Calculated properties

At the r2SCAN level, tetragonal Cd4S3Se [I4/mmm, #139] shows a cell volume per atom of 21 A^3/atom. According to PET-MAD-S 1.6+D3(BJ) (machine-learned potential), cubic Li3N (lithium nitride) [Pm-3m, #221] (-1.5% [001] uniaxial strain) has a cell volume per atom of 14 A^3/atom. Measurements on unstrained Li3N (P6/mmm) find a volume of 11.36 Å³/atom (diffraction). According to r2SCAN, tetragonal YZr2Rh3 [P4/mmm, #123] has a cell volume per atom of 19 A^3/atom. At the r2SCAN level, rhombohedral RbK2LaBr6 [R3, #146] ((0001) plane strained biaxially by +0.5%) shows a cell volume per atom of 42 A^3/atom. According to PBEsol, monoclinic CsRbIn2O2 [Cm, #8] has a cell volume per atom of 26 A^3/atom. According to r2SCAN, rhombohedral AuAgBr6 [R-3, #148] has a cell volume per atom of 29 A^3/atom. According to WC, Ga5P2As3 [I-4m2] has a cell volume per atom of 22 A^3/atom. According to r2SCAN, rhombohedral CuAlS2 (copper aluminum sulfide) [R-3m, #166] has a cell volume per atom of 19 A^3/atom. In experiments on CuAlS2 (I-42d), the volume is 18.57 Å³/atom (diffraction).